Simulation summary

LaYCu2Sb4 (P4mm) by SevenNet-l3i5 (machine-learned potential) (remark: without LO-TO splitting) → highest phonon wavenumber at q = 0 (without LO–TO splitting) 145 cm^-1
Nb3Hf2C2N3 (Imm2) by MACE-MPA-0 (machine-learned potential) (remark: without LO-TO splitting) → highest phonon wavenumber at q = 0 (without LO–TO splitting) 567 cm^-1
B2NAs (P-4m2), -0.5% equibiaxial strain in (110) by GFN1-xTB (tight binding) (remark: without LO-TO splitting) → highest phonon wavenumber at q = 0 (without LO–TO splitting) 860 cm^-1
ordered Rb0.5Na0.5HO (Pm) by DFT-r2SCAN (remark: without LO-TO splitting) → highest phonon wavenumber at q = 0 (without LO–TO splitting) 3821 cm^-1
TaMo (Cmmm) by PET-OMAD-S (machine-learned potential) (remark: without LO-TO splitting) → highest phonon wavenumber at q = 0 (without LO–TO splitting) 220 cm^-1
ordered Ta0.5Nb0.5P (Imm2), -1% equibiaxial strain in (010) by PET-MAD-S 1.6 (machine-learned potential) (remark: without LO-TO splitting) → highest phonon wavenumber at q = 0 (without LO–TO splitting) 374 cm^-1
SiBr3 (C2/m) by CHGNet 0.3.0+D3(BJ) (machine-learned potential) (remark: without LO-TO splitting) → highest phonon wavenumber at q = 0 (without LO–TO splitting) 424 cm^-1
CoPdPt (P3m1) by MACE-MPA-0 (machine-learned potential) (remark: without LO-TO splitting) → highest phonon wavenumber at q = 0 (without LO–TO splitting) 233 cm^-1
rutile GeO2, uniaxial strain ε = -0.8% along [100] by DFT-PBEsol (remark: without LO-TO splitting) → highest phonon wavenumber at q = 0 (without LO–TO splitting) 821 cm^-1 [measured: unstrained GeO2 (rutile-type, P42/mnm): highest zone-centre phonon 873 cm⁻¹ (300 K, micro-Raman spectroscopy)]
CsLaS2 (R-3m), +3% equibiaxial strain in (0001) by DFT-PBEsol (remark: without LO-TO splitting) → highest phonon wavenumber at q = 0 (without LO–TO splitting) 226 cm^-1
MoTe2, sheet, +4.8% uniaxial strain along a shortest lattice vector by DFT-PBEsol (remark: without LO-TO splitting) → highest phonon wavenumber at q = 0 (without LO–TO splitting) 293 cm^-1
NaBi (P4/mmm) by revPBE (remark: without LO-TO splitting) → highest phonon wavenumber at q = 0 (without LO–TO splitting) 147 cm^-1
Ta2MoCd (Fm-3m) by PET-OMAD-S (machine-learned potential) (remark: without LO-TO splitting) → highest phonon wavenumber at q = 0 (without LO–TO splitting) 195 cm^-1
Ba2ZrSnO6 (P4/mmm) by rigid-ion Morse (force field) (remark: without LO-TO splitting) → highest phonon wavenumber at q = 0 (without LO–TO splitting) 846 cm^-1
HfSnO4 (Cmmm), shear strain of +4.5% between the [010] and [001] directions by DFT-PBE (remark: without LO-TO splitting) → highest phonon wavenumber at q = 0 (without LO–TO splitting) 726 cm^-1
Co2Pd2Mn (R3m) by PET-OMat-S (machine-learned potential) (remark: without LO-TO splitting) → highest phonon wavenumber at q = 0 (without LO–TO splitting) 266 cm^-1
ordered HgS0.5Se0.5 (P3m1) by DFT-r2SCAN (remark: without LO-TO splitting) → highest phonon wavenumber at q = 0 (without LO–TO splitting) 240 cm^-1
Cd3CSe (Pmmm) by MACE-MPA-0 (machine-learned potential) (remark: doubtful: it relaxed to a cell whose proportions differ from the given one's by over 8%; without LO-TO splitting) → highest phonon wavenumber at q = 0 (without LO–TO splitting) 494 cm^-1
NiSi2 (Fm-3m), at 3 GPa by DFT-r2SCAN (remark: without LO-TO splitting) → highest phonon wavenumber at q = 0 (without LO–TO splitting) 345 cm^-1
damiaoite (PtIn2), at 4 GPa by SevenNet-0 (machine-learned potential) (remark: without LO-TO splitting) → highest phonon wavenumber at q = 0 (without LO–TO splitting) 122 cm^-1
ordered Sc0.75Al0.25N (I4/mmm), -0.5% equibiaxial strain in (001) by DFT-PBEsol (remark: without LO-TO splitting) → highest phonon wavenumber at q = 0 (without LO–TO splitting) 587 cm^-1
Ca3Mg3N4 (P2/m) by DFT-PBE (remark: without LO-TO splitting) → highest phonon wavenumber at q = 0 (without LO–TO splitting) 682 cm^-1
CuPt-ordered In0.5Ga0.5P (R3m) by GFN1-xTB (tight binding) (remark: without LO-TO splitting) → highest phonon wavenumber at q = 0 (without LO–TO splitting) 344 cm^-1 [measured: In0.5Ga0.5P (alloy, F-43m): highest zone-centre phonon 372 cm⁻¹ (infrared transmission)]
HfGeO4 (P21/c) by DFT-PBE (remark: without LO-TO splitting) → highest phonon wavenumber at q = 0 (without LO–TO splitting) 773 cm^-1